Simulation summary

Calculations on a free-standing 2D crystal of WZrS₄ (constrained to the WMoS₄ lattice) with DFT (PBEsol) yield a computed bandgap energy of 0.0 eV.
Calculations on K3Cl2Br (P-3m1) (-1% biaxial strain in the (0001) plane) with PBE0 yield a computed bandgap energy of 6.6 eV.
Calculations on CdZn2O3 (P63mc) with PBE0@PBE yield a computed bandgap energy of 2.3 eV.
Calculations on cubic W₆NiZn (Pm3̄) with LAK yield a computed bandgap energy of 0.0 eV.
With RPBE, we obtain for orthorhombic W₂MoO₉ (Cmmm) (external pressure of 5 GPa) a computed bandgap energy of 0.2 eV.
Calculations on cubic perovskite lead metastannate (external pressure of 6 GPa) with hybrid DFT (HSE06) (remark: doubtful: the step to a band edge, which was taken from another method's bands, may not hold here) yield a computed bandgap energy of 3.2 eV. When PbSnO3 (Fd-3m) at ambient pressure is measured, the band gap is 2.8 eV (powder, UV-vis diffuse reflectance).
Calculations on rhombohedral SnGeSTe (R3m) with HSE06@PBE yield a computed bandgap energy of 0.2 eV.
Calculations on tetragonal ZrS₂ (zirconium(IV) sulfide) (P4₂/nmc) with TASK yield a computed bandgap energy of 1.4 eV. Measurements on ZrS2 (P-3m1) find a band gap of 1.68 eV (n-type).
With DFT (LDA), we obtain for Ba2ZrPbO6 (P4/mmm) (at 2.5 GPa) a computed bandgap energy of 0.6 eV.
With DFT (PBEsol), we obtain for cubic CaTe (calcium monotelluride) (Fm3̄m) (constrained to the SrTe lattice) a computed bandgap energy of 1.7 eV. In the lab, unstrained CaTe (Fm-3m) shows an optical gap of 4.1 eV.
With DFT (PBEsol), we obtain for SnMnO3 (R-3) (on the lattice of CoMnO3) a computed bandgap energy of 0.0 eV.
Calculations on hexagonal MgAgAl₂ (P6̄m2) (external pressure of 6 GPa) with DFT (PBE) yield a computed bandgap energy of 0.0 eV.
With hybrid DFT (HSE06), we obtain for tetragonal HfRuN₂ (P4/mmm) a computed bandgap energy of 0.0 eV.
Calculations on orthorhombic CdHgPCl (Pmm2) (biaxial ε_∥ = -1.2%, (010) plane) with PBEsol+D3 yield a computed bandgap energy of 0.8 eV.
With DFT (r2SCAN), we obtain for orthorhombic GaAlNP (Pmm2) a computed bandgap energy of 0.0 eV.
With GLLB-SC, we obtain for cubic RbAlO₂ (rubidium aluminate) (Fd3̄m) a computed bandgap energy of 7.2 eV.
Calculations on orthorhombic InGaPSb (Pmm2) with DFT (r2SCAN) (remark: doubtful: so small a gap may close between the k-points) yield a computed bandgap energy of 0.0 eV.
With DFT (PBEsol), we obtain for monoclinic Ag₂In₃ (C2/m) (external pressure of 2 GPa) a computed bandgap energy of 0.0 eV.
Calculations on a free-standing 2D crystal of MnFeTe₂ (-1% in-plane uniaxial strain perpendicular to the shortest lattice vector) with PW91 yield a computed bandgap energy of 0.0 eV.
With DFT (r2SCAN), we obtain for monoclinic TaTi₂SnSe₈ (P2/m) (external pressure of 4 GPa) a computed bandgap energy of 0.0 eV.
Calculations on rhombohedral MgZn₅O₆ (R3) with PBE+D3(BJ) yield a computed bandgap energy of 1.1 eV.
Calculations on orthorhombic Bi₂Se₃ (bismuth triselenide) (Pnma) (biaxial ε_∥ = -3%, (010) plane) with PBE+D3(BJ) yield a computed bandgap energy of 0.7 eV. Experiment gives unstrained Bi2Se3 (tetradymite, R-3m) a band gap of 0.27 eV (298 K).
Calculations on cubic In₃GaP₄ (P4̄3m) (under uniaxial strain of -1% in the [111] direction) with GLLB-SC yield a computed bandgap energy of 1.7 eV. In the lab, In0.75Ga0.25P (P63mc) shows a band gap of 1.6 eV (nanostructure, 10 K, photoluminescence assigned to band-to-band emission).
Calculations on monoclinic WTiMo₂Te₈ (Pm) with rev-vdW-DF2 yield a computed bandgap energy of 0.0 eV.